First-principles data

BaEu4Sc (P4/mmm) was studied in PET-OMat-S (machine-learned potential) (remark: without LO-TO splitting), where its highest phonon wavenumber at q = 0 (without LO–TO splitting) equals 148 cm⁻¹. Within DFT-LDA, trigonal InAl5As3Sb3 (P3m1, No. 156) (under biaxial strain of -1% in the (11-20) plane) is found to have a total energy per atom referenced to zero strain of 2.089 meV per atom and an average in-plane stress (tensile positive) of -1.289 GPa. Within GGA-PBEsol, TaTi3CN3 (P-6m2) is found to have a volume of 11 Å³ per atom. monoclinic In2Ga2S3Se (Cm, No. 8) was studied in SevenNet-0+D3(BJ) (machine-learned potential), where its volume equals 25 Å³ per atom. Within r²SCAN, MgYAu2Zn2 (P-3m1) is found to have a volume of 19 Å³ per atom. Within vdW-DF-cx, orthorhombic TaWMo2As4 (Pmm2, No. 25) is found to have a D(E) averaged from about 0.2 eV below to about 0.2 eV above EF of 0.527 states/eV per atom. Within r2SCAN50, rhombohedral GdScO2 (R-3m, No. 166) (P = 4 GPa) is found to have a maximum atom-resolved spin moment of 6.854 Bohr magnetons. Within BEEF-vdW, tetragonal RhIn2 (I4/mcm, No. 140) is found to have a volume of 21 Å³ per atom. Zr3MoPt2 (P4/mmm) was studied in HSE, where its D(E) averaged from about 0.2 eV below to about 0.2 eV above EF equals 0.631 states/eV per atom. orthorhombic Rb2SnBrCl3I2 (Fmm2, No. 42) was studied in r²SCAN (remark: doubtful), where its direction-averaged hole mass mh (harmonic mean) equals 0.982 m_e. orthorhombic InGaPAs (Pmm2, No. 25) was studied in PET-OMAD-S (machine-learned potential) (remark: without LO-TO splitting), where its highest phonon wavenumber at q = 0 (without LO–TO splitting) equals 315 cm⁻¹. Within HSE, cubic Hf3As4 (I-43d, No. 220) is found to have a D(E) averaged from about 0.4 eV below to about 0.4 eV above EF of 0.114 states/eV per atom. r-BN (R3m) (+2% biaxial strain in the (0001) plane, other dimensions held) was studied in rev-vdW-DF2, where its calculated VBM–CBM gap equals 4.0 eV. Experimentally, unstrained BN (3-layer polytype, R3m) has an optical gap of 5.95 eV (8 K, micro-photoluminescence). rhombohedral LaSc3O6 (R-3, No. 148) was studied in PET-OMat-S (machine-learned potential), where its elastic tensor component C44 equals 47.69 GPa, its Poisson's ratio from the Hill-averaged bulk and shear moduli equals 0.291, its longitudinal acoustic velocity (polycrystalline average) equals 6.967 km/s, its S-wave velocity of the polycrystalline material equals 3.784 km/s and its ΘD (elastic) equals 518.7 K. Within GGA-PBEsol, orthorhombic LuTaN2O (Pmc21, No. 26) is found to have a S-wave velocity of the polycrystalline material of 2.950 km/s and a ΘD (elastic) of 424.1 K. monoclinic CaN2Cl2 (C2/m, No. 12) (under biaxial strain of +1.6% in the (001) plane) was studied in G0W0+BSE, where its lowest bright exciton energy equals 7.921 eV and its refractive index n at 589 nm with electron-hole interaction equals 1.547.